First-principles data

Na2Fe(PO4)F in Pbcn was studied in r²SCAN+U, where its V/N equals 12 Å^3/atom.
Ca2Ni2RhGe2 in Pmma was studied in DFT-r2SCAN, where its V/N equals 18 Å^3/atom.
FeCo4Ge in C2/m was studied in DFT-r2SCAN, where its V/N equals 11 Å^3/atom.
Within DFT-r2SCAN, orthorhombic Hf2ZnAl5 in Pbam, #55 is found to have a V/N of 17 Å^3/atom.
Within r²SCAN+U, orthorhombic NiPd3O6 in Cmmm, #65 is found to have a V/N of 11 Å^3/atom.
Within r²SCAN+rVV10, hexagonal CsBaSb in P6_3/mmc, #194 is found to have a V/N of 41 Å^3/atom.
Ba2MgCu2 in P4/mbm was studied in DFT-r2SCAN, where its V/N equals 31 Å^3/atom.
tetragonal Ca2YZn3 in P4/mmm, #123 was studied in DFT-r2SCAN, where its V/N equals 24 Å^3/atom.
trigonal CsNaSbCl6 in P312, #149 was studied in r²SCAN+rVV10, where its V/N equals 35 Å^3/atom.
Within r²SCAN+U, NaFeTc2O8 in C2/m is found to have a V/N of 15 Å^3/atom.
Within DFT-r2SCAN, ScAgGa in C2/m is found to have a V/N of 19 Å^3/atom.
Nb3V2Mo in Cmmm was studied in DFT-r2SCAN, where its V/N equals 16 Å^3/atom.
trigonal RbNaZrBr6 in P-31c, #163 was studied in r²SCAN+rVV10, where its V/N equals 36 Å^3/atom.
Within DFT-r2SCAN, orthorhombic Hf2CuGa in Amm2, #38 is found to have a V/N of 18 Å^3/atom.
SrLa12Ni6 in Im-3 was studied in DFT-r2SCAN, where its V/N equals 30 Å^3/atom.
Within r²SCAN+rVV10, monoclinic C13H10O4S2 in P2_1/m, #11 is found to have a V/N of 10 Å^3/atom.
tetragonal Tl2CdSiS4 in I-42m, #121 was studied in r²SCAN+rVV10, where its V/N equals 24 Å^3/atom.
Within DFT-r2SCAN, orthorhombic V12Zn3Ge in Pmmm, #47 is found to have a V/N of 14 Å^3/atom.
Within DFT-r2SCAN, rhombohedral Sr2Ni15Zn2 in R-3m, #166 is found to have a V/N of 13 Å^3/atom.
Within r²SCAN+rVV10, tetragonal FrLiMnS2 in I-4m2, #119 is found to have a V/N of 24 Å^3/atom.
Within r²SCAN+rVV10, BaBi5 in Immm is found to have a V/N of 34 Å^3/atom.
Within r²SCAN+rVV10, KBeInI4 in P21/m is found to have a V/N of 37 Å^3/atom.
rhombohedral KLi2LaCl6 in R3, #146 was studied in r²SCAN+rVV10, where its V/N equals 24 Å^3/atom.
Within DFT-r2SCAN, orthorhombic LaPd7Zn5 in Imm2, #44 is found to have a V/N of 16 Å^3/atom.
monoclinic MgAm2(BO3)2 in C2/m, #12 was studied in DFT-r2SCAN, where its V/N equals 11 Å^3/atom.
Within DFT-r2SCAN, Rb2TlAcF8 in P2/m is found to have a V/N of 18 Å^3/atom.
monoclinic Rb3ErSc2Se6 in C2/m, #12 was studied in r²SCAN+rVV10, where its V/N equals 28 Å^3/atom.
Cs6AgAu2Br3 in C2/m was studied in r²SCAN+rVV10, where its V/N equals 47 Å^3/atom.
C6H12O2N2 in P-1 was studied in r²SCAN+rVV10, where its V/N equals 8 Å^3/atom. Experimentally, C6H12O2N2 (P-1) has a volume of 8.27 Å³/atom (273 K, diffraction).
orthorhombic IrSbSe in Pca2_1, #29 was studied in DFT-r2SCAN, where its V/N equals 20 Å^3/atom.
tetragonal Y2Ni4ZnSi3 in P-4m2, #115 was studied in DFT-r2SCAN, where its V/N equals 15 Å^3/atom.
Within DFT-r2SCAN, monoclinic Sr2YOsO6 in P2_1/c, #14 is found to have a V/N of 14 Å^3/atom.